Crystal & Symmetry & System & Functional & Remark & Result & expt. \\
\hline
SnGeSe2 & - & isolated sheet, under an in-plane biaxial strain of +2% & PBEsol & without LO-TO splitting & highest zone-center phonon frequency 228 cm⁻¹ & - \\
Pd2Ni2GeSi3 & Pm & -0.5% biaxial strain in the (001) plane & PBE & - & lattice constant a 5.453 Å; lattice constant b 3.433 Å; lattice constant c 5.996 Å; density 7.207 g/cm³; mean distance to the nearest neighbour 2.357 Å; shortest distance from Ge to its first shell of neighbours 2.419 Å & - \\
In4AlBAs6 & C222 & - & PET-OMAD-S (machine-learned potential) & - & shear modulus (Hill average) 30.87 GPa; Young's modulus (Hill average) 79.79 GPa & - \\
GeC (germanium carbide) & No. 194 & pressurized to 0.5 GPa & GFN1-xTB (tight binding) & doubtful: it relaxed to a cell whose proportions differ from the given one's by over 8% & volume 18.4 Å³ per atom & - \\
ZrTaNb2N4 & No. 25 & - & SevenNet-l3i5 (machine-learned potential) & - & volume 11.2 Å³ per atom & - \\
Ru5Pt3 & No. 187 & - & MACE-MPA-0 (machine-learned potential) & without LO-TO splitting & highest zone-center phonon frequency 225 cm⁻¹ & - \\
Al2TeSe & No. 160 & - & vdW-DF-C09 & - & lowest optical phonon at the zone centre (negative if imaginary) 49.18 cm⁻¹ & - \\
TiV2NbO8 & Cmmm & -1.5% uniaxial strain along [100], other dimensions held & PBEsol & - & computed band gap 0.00 eV & - \\
GaAlP2 & No. 115 & (001) plane strained biaxially by -1% & PBE & - & lattice constant a 3.856 Å; lattice constant c 5.550 Å; density 3.192 g/cm³; mean distance to the nearest neighbour 2.374 Å; shortest distance from P to its first shell of neighbours 2.372 Å; longest distance from P to its first shell of neighbours 2.379 Å & - \\
Li3N & P6/mmm & - & GW (G₀W₀@PBE) & - & computed band gap 1.83 eV & band gap 2.2 eV (300 K) \\
Zn2SSe & P3m1 & - & PET-OMat-S (machine-learned potential) & - & volume 21.9 Å³ per atom & - \\
LaSc2S4Cl & No. 123 & - & PET-MAD-S 1.6 (machine-learned potential) & - & shear modulus (Hill average) 16.43 GPa; Young's modulus (Hill average) 44.93 GPa; elastic constant C11 89.36 GPa; elastic constant C12 60.74 GPa; elastic constant C13 34.86 GPa; elastic constant C33 77.26 GPa & - \\
C14 TiZn2 & - & - & LDA & - & volume 13.9 Å³ per atom & volume 15.19 Å³/atom (diffraction) \\
Te3MoO12 & No. 148 & (0001) biaxial strain, ε_∥ = +1%, ε_⊥ = 0 & HSE06@PBE & - & computed band gap 3.01 eV & - \\
3R-WS2 & R3m & +1% biaxial strain in the (10-10) plane & PBE+D3(BJ) & - & lowest optical phonon at the zone centre (negative if imaginary) 292.7 cm⁻¹ & - \\
ScGa2Al3N6 & No. 156 & - & MACE-MPA-0 (machine-learned potential) & - & lowest optical phonon at the zone centre (negative if imaginary) 67.75 cm⁻¹ & - \\
Mg6CuSn & No. 38 & (001) plane strained biaxially by +2% & PBE & - & density of states within about 0.2 eV of the Fermi level 0.400 states/eV per atom; mean in-plane stress, positive in tension 1.145 GPa & - \\
GaP (gallium phosphide) & No. 166 & (0001) plane strained biaxially by +1.2% & PBEsol & - & energy relative to the unstrained cell 3.175 meV/atom; mean in-plane stress, positive in tension 2.167 GPa & - \\
Sn4S2Se3Te3 & P3m1 & - & r²SCAN+D3(BJ) & - & density 5.804 g/cm³; mean distance to the nearest neighbour 2.758 Å; lattice constant a 3.886 Å; lattice constant c 25.35 Å; mean distance from the Sn site to its 6 nearest neighbours 2.771 Å & - \\
PbZrO3 & Amm2 & +3% biaxial strain in the (100) plane, other dimensions held & HSE06@PBE & - & computed band gap 3.68 eV & - \\
Ba2PbTi3O9 & P-3m1 & - & PBEsol & - & volume 12.4 Å³ per atom & - \\
Sb2SeTe2 & - & sheet, +1% biaxial strain in its plane & HSE06@PBE & - & electron affinity 4.39 eV & - \\
Cd3ZnO4 & No. 25 & - & PBEsol & - & formation energy -1.09 eV per atom & - \\
phenacite-type germanium nitride & - & starting from the P63/m structure & PBEsol & doubtful & formation energy -0.14 eV per atom & Ge3N4 (phase not stated): formation enthalpy -65.3 kJ/mol (298 K) \\
Bi3Sb5 & No. 160 & (0001) plane strained biaxially by -0.75% & MACE-MPA-0+D3(BJ) (machine-learned potential) & - & energy relative to the unstrained cell 0.554 meV/atom; mean in-plane stress, positive in tension -0.366 GPa & - \\
TlInBi2 & No. 123 & - & MACE-MPA-0 (machine-learned potential) & - & volume 31.1 Å³ per atom & - \\
CaCdCl4 & - & isolated sheet, uniaxial strain of +1.5% in the sheet plane, transverse to the shortest primitive vector & PBE & - & lattice constant a 3.993 Å; lattice constant b 7.010 Å; mean distance to the nearest neighbour 2.697 Å; height between the outermost atoms 2.864 Å; shortest distance from Cl to its first shell of neighbours 2.685 Å; longest distance from Cl to its first shell of neighbours 2.791 Å & - \\
Mg4SeTe3 & No. 156 & (0001) plane strained biaxially by -0.75% & PBE & without LO-TO splitting & highest zone-center phonon frequency 296 cm⁻¹ & - \\
rutile (titanium dioxide) & - & (001) biaxial strain, ε_∥ = +2.4%, ε_⊥ = 0 & PBEsol & - & energy relative to the unstrained cell 15.26 meV/atom; mean in-plane stress, positive in tension 9.671 GPa & - \\
Al3Te2S & P-3m1 & - & LDA & doubtful & density of states within about 0.2 eV of the Fermi level 0.453 states/eV per atom & - \\
LaNiO3 & No. 167 & - & PBE & - & density 7.104 g/cm³; mean distance to the nearest neighbour 2.051 Å; lattice constant a 5.508 Å; lattice constant c 13.11 Å; mean distance from the Ni site to its 6 nearest neighbours 1.955 Å & density 7.212 g/cm³ (perovskite, from unit-cell volume), a = 5.456, c = 13.143 Å (298 K, X-ray powder diffraction) \\
TlNa2AgO2 & No. 107 & - & r²SCAN+D4 & - & mean electron effective mass 0.72 electron masses & - \\